Simulation summary

When FeNiPt2 (#2) is calculated with HSEsol, the calculated bandgap energy is 0.00 eV. We ran PBEsol on RuAs4 (#20) and found that its bulk modulus B0 is 123 GPa. We ran PBEsol on InPbBi (Cm) and found that its mean first-shell distance ⟨R⟩ for the Pb site is 3.229 angstrom. When ordered Nb0.8Ta0.2C (#87) is calculated with BEEF-vdW, the DOS within ~0.2 eV of EF is 0.370 states/eV per atom. We ran LDA on SrMg5Sn2O (Cm) (remark: doubtful: it includes the strain energy of another functional's geometry) and found that its enthalpy of formation is -0.77 eV/atom. When Y2Mo2O7 (Fd-3m) (at 15 GPa) is calculated with PBEsol, the magnetization M is 0.36 μB per atom. When C32H16B2Co2O8 (P-1) is calculated with rVV10, the atomic volume is 11.5 Å³ per atom. Experiment gives it a volume of 11.81 Å³/atom (93 K, diffraction). We ran PBEsol on Co2Ge (Pnma) (-1.6% uniaxial strain along [010]) and found that its magnetization M is 0.26 μB per atom. When a two-dimensional structure of ordered GeSe0.5Te0.5 (+1.5% biaxial strain in its plane) is calculated with PET-OMAD-S (machine-learned potential) (remark: without LO-TO splitting), the highest Γ-point phonon frequency is 221 cm-1. When fluorite-type TiH2 (-1% uniaxial strain along [110]) is calculated with r2SCAN, the density is 3.863 g/cc, the ⟨dNN⟩ is 1.907 angstrom, the shortest Ti–neighbor distance in the first coordination shell is 1.907 angstrom, the longest Ti–X distance (X = first-shell neighbor) is 1.916 angstrom and the average lateral strain is 0.596 %. Experimentally, unstrained TiH2 (fcc, Fm-3m) has a density of 3.752 g/cm³. We ran MN15-L on FeMn3Ni3 (#160) and found that its DOS within ~0.2 eV of EF is 1.437 states/eV per atom. When LiHfPd2 (#225) (on the lattice of MgHfPd2) is calculated with PBEsol, the bulk modulus B0 is 97 GPa. When ordered LiIn0.5Ga0.5S0.5Se1.5 (#1) is calculated with r2SCAN, the enthalpy of formation is -1.09 eV/atom. When Mn2Fe3Pt2Pd (#25) is calculated with PBEsol (remark: not the ground state), the lowest zone-center optical phonon frequency (negative if imaginary) is 111.8 cm-1. We ran PBEsol on SrCrF6 (#166) and found that its density is 4.251 g/cc, its ⟨dNN⟩ is 1.926 angstrom, its a-axis length is 7.100 angstrom, its lattice constant c is 6.806 angstrom and its mean distance d_avg of the 6 nearest atoms from the Cr site is 1.824 angstrom. Measurements on it find a = 7.109, c = 6.863 Å. When Sn3AsO4F3 (#146) is calculated with SCAN+rVV10 (remark: doubtful: it includes the strain energy of another functional's geometry), the enthalpy of formation is -1.82 eV/atom.